First-principles data

r2SCAN+D3(BJ) gives a neutral interstitial O atom (O$_\text{i}$) in CdCaI$_4$ (space group C2/m, #12) (36-atom supercell) a calculated max. energy gap near E$_F$ of 2.419 eV and a calculated energy gap between occupied and unoccupied states of 2.419 eV. HSE12s gives Pb$_5$Mg$_2$S$_7$ (space group C2/m, #12) a calculated max. energy gap near E$_F$ of 0.480 eV and a calculated energy gap between occupied and unoccupied states of 0.480 eV. HSE06 predicts that the neutral P self-interstitial (P$_\text{i}$) in AlGa$_2$NP$_2$ (space group Cm, #8) (36-atom supercell) has a calculated max. energy gap near E$_F$ of 0.533 eV and a calculated energy gap between occupied and unoccupied states of 0.000 eV. SCAN+rVV10 predicts that N-site C (C$_\text{N}$) (site 4 of 7) in Al$_3$Sc$_4$N$_7$ (space group Cm, #8) (sublattice concentration 1/21) has a calculated max. energy gap near E$_F$ of 0.721 eV and a calculated energy gap between occupied and unoccupied states of 0.000 eV. HISS predicts that a neutral Se vacancy (V$_\text{Se}$) (next to 3 Bi and 2 Sb) in a sheet of Bi$_2$Sb$_2$S$_3$Se$_3$ (30-atom supercell) has a calculated max. energy gap near E$_F$ of 1.292 eV and a calculated energy gap between occupied and unoccupied states of 1.292 eV. PBE0 gives W-site Te (Te$_\text{W}$) in β-WO$_3$ (space group Pbcn, #60) (sublattice concentration 1/8) (remark: doubtful: the cells may differ in a second way, such as a distortion that only some of them made, so their differences needn't come from the stated change) a calculated max. energy gap near E$_F$ of 3.744 eV and a calculated energy gap between occupied and unoccupied states of 3.744 eV. Experimentally, undoped WO3 (P21/c) has a band gap of 2.8 eV (approximate). HSE06 predicts that Sr-site Rb (Rb$_\text{Sr}$) in tetragonal HfSrO$_3$ (sublattice concentration 1/8) has a calculated max. energy gap near E$_F$ of 5.479 eV, a calculated energy gap between occupied and unoccupied states of 0.000 eV and a maximum site-projected spin moment of 0.080 μB. Measurements on undoped HfSrO3 (cubic perovskite, Pm-3m) find a band gap of 6.1 eV. HSE06 gives Sc$_2$YLa$_3$O$_9$ (space group Cm, #8) a calculated max. energy gap near E$_F$ of 5.199 eV and a calculated energy gap between occupied and unoccupied states of 5.199 eV. r2SCAN+rVV10 predicts that Zn$_5$S$_2$Se$_3$ (space group Cm, #8) has a calculated max. energy gap near E$_F$ of 2.096 eV and a calculated energy gap between occupied and unoccupied states of 2.096 eV. Measurements on ZnS0.4Se0.6 (alloy, F-43m) find a band gap of 2.83 eV (film, optical transmittance). HSE06 gives SiBi$_4$Te$_7$ (space group P-3m1, #164) a calculated max. energy gap near E$_F$ of 0.930 eV and a calculated energy gap between occupied and unoccupied states of 0.930 eV. LDA predicts that a neutral interstitial H atom (H$_\text{i}$) in antifluorite Li$_2$S (48-atom supercell) has a calculated max. energy gap near E$_F$ of 1.571 eV and a calculated energy gap between occupied and unoccupied states of 0.633 eV. r2SCAN+D4 predicts that BiSeO (space group I4/mmm, #139) has a calculated max. energy gap near E$_F$ of 0.669 eV and a calculated energy gap between occupied and unoccupied states of 0.669 eV. HSE06 predicts that Ba4Te2PS7 (space group Cm) (middle pair) has a calculated max. energy gap near E$_F$ of 2.181 eV and a calculated energy gap between occupied and unoccupied states of 2.181 eV. LDA+U predicts that NaCuZr2F11 (space group P-1) (remark: doubtful) has a calculated max. energy gap near E$_F$ of 3.113 eV. TASK predicts that a neutral I vacancy (V$_\text{I}$) (next to 2 Ca and 1 Cd) in CdCa$_2$I$_6$ (space group C2/m, #12) (27-atom supercell) has a calculated max. energy gap near E$_F$ of 1.579 eV and a calculated energy gap between occupied and unoccupied states of 1.547 eV. GW (G₀W₀@r2SCAN) gives Y-site Pd (Pd$_\text{Y}$) in thortveitite-type Y$_2$Si$_2$O$_7$ (sublattice concentration 1/6) (remark: doubtful) a calculated max. energy gap near E$_F$ of 2.865 eV.